Calculated properties

According to DFT-PBE, Ba2CuTlO5 (Tl-1201) ((001) biaxial strain, ε = +2%) (remark: doubtful) has a near-Fermi-level density of states (DOS, window half-width ≈ 0.2 eV) of 0.720 states/eV per atom.
According to DFT (LDA), Au5 Sr1 (P6/mmm, No. 191) has an average volume per atom of 20.1 Å3/atom. Experiment gives it a volume of 21.10 Å³/atom (diffraction).
At the PET-MAD-S 1.6 (machine-learned potential) level, In4Cl3Br (P4/mmm) (at 4.5 GPa) shows an average volume per atom of 25.3 Å3/atom.
At the DFT-PBE level, Fe1 Ni1 (R-3m, No. 166) (under uniaxial strain of +1% in the [11-20] direction) shows a theoretical energy band gap of 0.00 eV.
At the DFT (r2SCAN) level, Ca1 O6 Sn2 Sr1 (Fm-3m, No. 225) (remark: doubtful) shows a hole eff. mass (directional harmonic avg.) of 1.026 m_0.
According to hybrid DFT (HSE06), Mn3 S1 Se2 (C2/m, No. 12) ((010) biaxial strain, ε = +4.5%) has a highest spin moment of any atom of 4.434 μ_B.
According to BLYP, Co4 Nb1 Ta1 (R-3m, No. 166) (spin-restricted) has a near-Fermi-level density of states (DOS, window half-width ≈ 0.4 eV) of 1.468 states/eV per atom.
According to DFT (r2SCAN), Ga1 N5 Sc4 (C2/m, No. 12) has a hole eff. mass (directional harmonic avg.) of 0.459 m_0.
According to DFT-PBE, Ga2AlAsSb2 (Imm2) (remark: doubtful: it includes the strain energy of another functional's geometry) has a formation energy of -0.23 eV per atom.
At the DFT-PBEsol level, Al1 As5 Ga6 P2 (R3m, No. 160) (under uniaxial strain of +2% in the [0001] direction) shows an average electron effective mass of 0.05 m_0.
At the rev-vdW-DF2 level, B1 N1 (P-6m2, No. 187) (1 GPa) shows an average volume per atom of 8.6 Å3/atom. Measurements on B1 N1 (F-43m) at ambient pressure find a volume of 5.91 Å³/atom (diffraction).
According to DFT (r2SCAN), C15 LaNi2 (Fd-3m) (+1.5% biaxial strain in the (111) plane) has a near-Fermi-level density of states (DOS, window half-width ≈ 0.2 eV) of 0.557 states/eV per atom, a strain energy of 3.223 meV/atom and an average of the two in-plane principal stresses (tension taken as positive) of 2.047 GPa.
At the DFT-PBEsol level, Al1 N1 (+1.6% equibiaxial strain in (10-10), other strain components zero) shows a softest optical mode frequency at q = 0 (negative if unstable) of 232.7 1/cm and a direction-averaged optical dielectric constant of 4.632. Experimentally, unstrained Al1 N1 (P63mc) has an electronic permittivity of 4.6.
At the hybrid DFT (HSE06) level, Cd1 Mg1 Te2 (R3m, No. 160) shows a theoretical energy band gap of 2.18 eV.
At the SevenNet-l3i5 (machine-learned potential) level, Al2 Co3 Rh3 (P-6m2, No. 187) shows a formation energy of -0.32 eV per atom.
At the SCAN level, Al1 O3 Ti1 (R32, No. 155) (remark: doubtful: it includes the strain energy of another functional's geometry) shows a formation energy of -3.24 eV per atom.
At the DFT (LDA) level, FeOF (Pmn21) (-3.6% biaxial strain in the (001) plane, other dimensions held) shows a highest spin moment of any atom of 3.676 μ_B. In experiments on unstrained FeOF (tetragonal, P42/mnm), the ordered moment is 4.8 μB (for Fe, neutron diffraction).
According to PET-OMAD-S (machine-learned potential), Li1 Pd3 (Pm-3m, No. 221) (keeping the Pd3Sn lattice) has a softest optical mode frequency at q = 0 (negative if unstable) of 119.4 1/cm.
At the DFT-PBEsol level, α-quartz SiO2 (P3121) (-3% biaxial strain in the (0001) plane) (remark: without LO-TO splitting) shows a maximum zone-center phonon frequency (no LO-TO splitting) of 1133 1/cm. Measurements on unstrained SiO2 (P3221) find a highest zone-centre phonon of 1157 cm⁻¹ (1.5 K, infrared reflectivity fit).
At the SevenNet-l3i5 (machine-learned potential) level, Ir2 Ni1 Pd3 Si3 (Pm, No. 6) shows an average volume per atom of 13.9 Å3/atom.
At the revTPSS level, a sheet of Br1 Re3 Se2 Te2 (in-plane εxx = εyy = +0.5%) shows a VBM depth below vacuum of 6.00 eV.
According to DFT-PBEsol, In4 N5 Y1 (I4/m, No. 87) has a hole eff. mass (directional harmonic avg.) of 0.554 m_0, a Hill shear modulus of 100.2 GPa, a Hill-averaged Young's modulus of 251.9 GPa, a c11 of 304.0 GPa and a c12 of 115.3 GPa.
According to DFT-PBE, In1 Sb1 (under uniaxial strain of +2% in the [001] direction, other dimensions fixed) has a strain energy of 1.715 meV/atom and a uniaxial stress (tension positive) of 1.081 GPa.
According to DFT (LDA), N5 Sc4 Y1 (I4/m, No. 87) has a theoretical energy band gap of 0.00 eV.
At the r2SCAN+D3(BJ) level, As1 B2 N1 (Pm, No. 6) shows a near-Fermi-level density of states (DOS, window half-width ≈ 0.4 eV) of 0.113 states/eV per atom.
At the DFT (LDA) level, hexagonal Ni2In (P63/mmc) (at 6 GPa) shows a near-Fermi-level density of states (DOS, window half-width ≈ 0.2 eV) of 0.655 states/eV per atom.
At the PET-OMAD-S (machine-learned potential) level, Ni2 Ru1 Si8 Ti1 (Cmmm, No. 65) (4 GPa) shows an average volume per atom of 13.7 Å3/atom.
According to GW (G₀W₀@LDA), As1 Mg1 Na1 (P4/nmm, No. 129) (0.5 GPa) has a theoretical direct band gap of 1.695 eV.
According to PET-OMat-S (machine-learned potential), Mo1 N2 Ti1 (P3m1, No. 156) ((0001) biaxial strain, ε = -1%) has an average volume per atom of 9.8 Å3/atom.
At the PET-OMat-S (machine-learned potential) level, In1 O3 W1 (Pm-3m, No. 221) (under uniaxial strain of -0.75% in the [001] direction) shows a strain energy of 0.517 meV/atom and a uniaxial stress (tension positive) of -1.645 GPa.
According to DFT-PBEsol, TaVS5 (Pm) has a lattice parameter along the a axis of 4.595 Å, a b-axis length of 4.152 Å, a lattice parameter c of 7.353 Å, a crystal density of 4.645 g cm⁻³, a mean nearest-neighbor separation of 2.286 Å and a β angle of the conventional unit cell of 91.60 deg.
According to PET-OMat-S (machine-learned potential), B4 Co2 Fe1 Ni1 (Amm2, No. 38) (under uniaxial strain of +1.2% in the [001] direction) has an average volume per atom of 7.9 Å3/atom.